Computed values

According to DFT-HSE06, Sr4Hf2ZrTiO12 (P4/m) has a calculated band gap of 4.4 eV.
At the PBE+D3(BJ) level, ReWS2Se2 (P-6m2) shows a mean density of states in a window of roughly ±0.4 eV centred on E_F of 0.374 states/eV per atom.
According to DFT-PBE, GeSi2C2Sn(11-20) surface (P3m1) (3.5 Å thin film) has an electron affinity of 4.1 eV.
According to DFT-PBE, Rb2SnF6(10-10) surface (P-3m1) (21.4 Å thin film) has a VBM depth below vacuum of 7.4 eV.
At the PET-MAD-S 1.6 (machine-learned potential) level, B1 YN(001) surface (12.3 Å thin film) shows an E_surf of 1.2 J m⁻².
According to PET-OMat-S (machine-learned potential), TaW2Mo2 (C2/m) has a cell volume per atom of 16 Å³/atom.
According to DFT (LDA), In3Ga3Al2Sb8 (Cm) has a mass density of 5.435 g cm⁻³, an avg. NN distance r_NN of 2.667 angstrom, a unit cell dimension a of 15.26 angstrom, a unit cell dimension b of 8.806 angstrom, a lattice parameter c of 8.804 angstrom and a β (conventional cell) of 125.2 °.
According to MS2, rock-salt SnTe(110) surface (9.1 Å thin film) has a calculated band gap of 0.4 eV. Measurements on bulk SnTe (Fm-3m) find a band gap of 0.3 eV (0 K).
According to DFT (LDA), HfTiN2 (C2/m) has a mean density of states in a window of roughly ±0.2 eV centred on E_F of 0.381 states/eV per atom.
At the DFT-PBEsol level, Ga2O3 (R-3) shows a cell volume per atom of 10 Å³/atom. In experiments on Ga2O3 (C2/m), the volume is 10.44 Å³/atom (273 K, diffraction).
According to PBE+D3(BJ), lanthanum substituting for zirconium (La_Zr) in HfZrSnS6 (P3m1) (1 of 4 replaced) has a unit cell dimension a of 3.691 angstrom, a lattice parameter c of 16.96 angstrom, an average distance from the dopant site to its 6 nearest neighbors of 2.764 angstrom and a relative change in volume per atom of 1.234 %.
According to DFT-PBEsol, bismuth substituting for selenium (Bi_Se) in PbSe (Cmcm) (1 of 12 replaced) (remark: doubtful: it includes the strain energy of another functional's geometry) has a substitutional energy of 1.9 eV.